- K14Ni8Sn9O32 in #1: r2SCAN+U shear modulus 53 GPa, Young's modulus 135 GPa
- Nd2O2S in P-3m1: r2SCAN meta-GGA shear modulus 60 GPa, Young's modulus 154 GPa
- LaSn in Cmcm: r2SCAN meta-GGA shear modulus 33 GPa, Young's modulus 84 GPa
- LiBaCu in #129: r2SCAN meta-GGA shear modulus 9 GPa, Young's modulus 24 GPa
- Zr2Ni3Ga in P63/mmc: DFT (PBEsol) shear modulus 79 GPa, Young's modulus 204 GPa
- HfNbSi2SbS in P4/nmm: r2SCAN meta-GGA shear modulus 102 GPa, Young's modulus 247 GPa
- MgAl2O4 in #141: r2SCAN meta-GGA shear modulus 120 GPa, Young's modulus 301 GPa [experimental value: MgAl2O4 (Fd-3m): shear modulus 106 GPa (294 K, impulse excitation of vibration); MgAl2O4 (spinel, Fd-3m): Young's modulus 272 GPa (293 K)]
- Zn2BeWN4 in #82: r2SCAN meta-GGA shear modulus 85 GPa, Young's modulus 219 GPa
- NdRuSiH in #129: r2SCAN meta-GGA shear modulus 68 GPa, Young's modulus 165 GPa
- Mo4CrGe3 in #140: r2SCAN meta-GGA shear modulus 104 GPa, Young's modulus 267 GPa
- Rh3GaAs2 in #11: r2SCAN+rVV10 shear modulus 68 GPa, Young's modulus 180 GPa
- La4C9 in #161: r2SCAN+rVV10 shear modulus 44 GPa, Young's modulus 116 GPa